First-principles data

AlGaCu2Te4 [I-4, no. 82], electrons by HSE06 + SOC -> S at carrier concentration 1e+18 cm⁻³ and T = 900 K -602 μV/K, S at carrier concentration 1e+19 cm⁻³ and T = 900 K -406 μV/K, S at carrier concentration 1e+20 cm⁻³ and T = 900 K -226 μV/K, S at carrier concentration 1e+21 cm⁻³ and T = 900 K -94 μV/K
PdBaSi [P213, no. 198], holes by r2SCAN + SOC (remark: The undoped crystal's own electrons and holes change the coefficient by 10 μV/K or more up to 10²¹ per cm³ at 300 K, up to 10²¹ at 600 K and up to 10²¹ at 900 K, and the second set's often at heavier doping and lower temperature too. Those values hang on the overlap, and on giving electrons and holes the same relaxation time. HSE06 gives these bands no gap) -> S at carrier concentration 1e+18 cm⁻³ and T = 900 K 24 μV/K, S at carrier concentration 1e+19 cm⁻³ and T = 900 K 24 μV/K, S at carrier concentration 1e+20 cm⁻³ and T = 900 K 25 μV/K, S at carrier concentration 1e+21 cm⁻³ and T = 900 K 29 μV/K
CuZrNS [R-3m] by r2SCAN -> optical dielectric constant 9.74, ionic dielectric constant ε_ion 11.6, refr. index 3.12, birefringence 0.169, normal-incidence reflectance below the band gap 0.265, electronic polarisability 10.1 Å³ per formula unit
parawollastonite (calcium metasilicate), temp. 600 K by r2SCAN -> lattice thermal conductivity κL 2.7 W/(m·K), lattice thermal conductivity κ_pure of isotopically pure material 2.7 W/(m·K), lattice thermal conductivity κL for 100 nm grains 2.3 W/(m·K), lattice thermal diffusivity αL 0.98 mm²/s, isochoric heat capacity Cv 2.75 MJ/(m³ K), heat-capacity-weighted anharmonic phonon linewidth as a percentage of frequency 4.2
HfSrN2 [P4/nmm, no. 129], temp. 600 K by r2SCAN -> third-order anharmonic force in classically sampled thermal configurations as a percent of the harmonic force 19, percentage share of four-phonon interactions in the scattering of heat-conducting phonons 23, coherence contribution to lattice thermal conductivity in percent 10
Ga3Sr3SbSi2O14 [P321, no. 150] by r2SCAN -> √⟨u²⟩ per Cartesian component for Sr at 0 K 0.041 Å, √⟨u²⟩ per Cartesian component for Ga at 0 K 0.037 Å, √⟨u²⟩ per Cartesian component for Sb at 0 K 0.030 Å, √⟨u²⟩ per Cartesian component for Si at 0 K 0.042 Å, √⟨u²⟩ per Cartesian component for O at 0 K 0.059 Å
GeSbP [Pm], at 600 K by r2SCAN+rVV10 -> median group speed of heat-carrying modes in the direction of poorest heat conduction 1.4 km s⁻¹, median lifetime of heat-carrying phonons along the direction of lowest thermal conductivity 34 ps
SnZnBa [P63/mmc, no. 194], electrons by r2SCAN + SOC (remark: The undoped crystal's own electrons and holes change the coefficient by 10 μV/K or more up to 10²¹ per cm³ at 300 K, up to 10²¹ at 600 K and up to 10²¹ at 900 K, and the second set's often at heavier doping and lower temperature too. Those values hang on the overlap, and on giving electrons and holes the same relaxation time. r2SCAN can close a real gap) -> maximum power factor divided by relaxation time at 300 K 1.3 ×10¹⁰ W/(m K² s), maximum power factor divided by relaxation time at 600 K 5.8 ×10¹⁰ W/(m K² s), maximum power factor divided by relaxation time at 900 K 11 ×10¹⁰ W/(m K² s)
YBaF5 [C2/c, no. 15], electrons by r2SCAN + SOC -> S at carrier concentration 1e+18 cm⁻³ and T = 600 K -779 μV/K, S at carrier concentration 1e+19 cm⁻³ and T = 600 K -580 μV/K, S at carrier concentration 1e+20 cm⁻³ and T = 600 K -382 μV/K, S at carrier concentration 1e+21 cm⁻³ and T = 600 K -184 μV/K
BaBi2F12 [P1] by HSE06 -> optical dielectric constant 2.33, refr. index 1.53, birefringence 0.025, normal-incidence reflectance below the band gap 0.043, electronic polarisability 16.9 Å³ per formula unit
praseodymium aluminate (PrAlO3) [R-3c, no. 167], temp. 300 K by r2SCAN -> lattice thermal conductivity κL 8.4 W/(m·K), lattice thermal conductivity κ_pure of isotopically pure material 8.4 W/(m·K), lattice thermal conductivity κL for 100 nm grains 6.8 W/(m·K), lattice thermal diffusivity αL 2.9 mm²/s, isochoric heat capacity Cv 2.86 MJ/(m³ K), heat-capacity-weighted anharmonic phonon linewidth as a percentage of frequency 2.2
ordered SiSe0.5S1.5 [Cm, no. 8] by r2SCAN -> temperature coefficient of the conduction band edge at 300 K (fixed lattice) -0.28 meV/K, zero-point shift ΔE_CBM excluding lattice expansion -85 meV, conduction band edge shift at 300 K (fixed lattice) -138 meV
bromine nitrate (NO3Br) [P212121, no. 19] by r2SCAN and r2SCAN+rVV10 -> largest electro-optic tensor element rij 0.30 pm/V, largest product of the cubed refractive index and the Pockels coefficient 2.24 pm/V, maximum n³r/ε with ε along the applied field 0.86 pm/V
stannous thiocyanate (Sn(SCN)2) [P-1, no. 2] by r2SCAN+rVV10 -> heat capacity per unit mass at constant volume and 298 K 0.558 kJ/(kg K)
VInMg2O6 [R3, no. 146] by r2SCAN (remark: signs depend on the cell's orientation) -> ionic contribution to the electro-optic coefficient r33 13.4 pm/V, ionic contribution to the electro-optic coefficient r13 6.18 pm/V, ionic contribution to the electro-optic coefficient r51 4.93 pm/V, ionic contribution to the electro-optic coefficient r41 -0.52 pm/V, ionic contribution to the electro-optic coefficient r11 0.38 pm/V, ionic contribution to the electro-optic coefficient r22 0.16 pm/V
SrBi2Nb2O9 [Cmc21] by r2SCAN -> V/N 13.9 Å³/atom; vs lab value: volume = 13.53 Å³/atom (diffraction)